First-principles data

| crystal | space group | system | functional | volume per atom [Å³/atom] | experimental value |
|---|---|---|---|---|---|
| Ir3Si2Al | #123 | - | PET-OMAD-S (machine-learned potential) | 13.3 | - |
| T′-La2PdO4 | #139 | - | vdW-DF2 | 16.3 | volume = 14.82 Å³/atom (diffraction) |
| SrAcGaO4 | #107 | - | SevenNet-0+D3(BJ) (machine-learned potential) | 13.7 | - |
| SnPtS3Te | #156 | - | rVV10 | 23.7 | - |
| AlTlP2 | #122 | - | r2SCAN | 23.6 | - |
| AgAl | #10 | - | rev-vdW-DF2 | 16.6 | AgAl (R-3m): volume = 17.18 Å³/atom (diffraction) |
| CaFeOS | #4 | +1.2% biaxial strain in the (100) plane | PBEsol | 16.9 | unstrained CaFeOS (P63mc): volume = 17.29 Å³/atom (293 K, diffraction) |
| CrB-type niobium monoboride | - | - | r2SCAN-L | 11.4 | volume = 11.39 Å³/atom (diffraction) |
| niobium nitride | #225 | - | TM | 10.7 | volume = 10.57 Å³/atom (diffraction) |
| krypton | #194 | - | rVV10 | 42.2 | - |
| Mg2CdZnO4 | I-42m | - | PET-OMAD-S+D3(BJ) (machine-learned potential) | 12.6 | - |
| Cu3Hg2In3Te8 | #81 | - | HSE06 | 31.7 | - |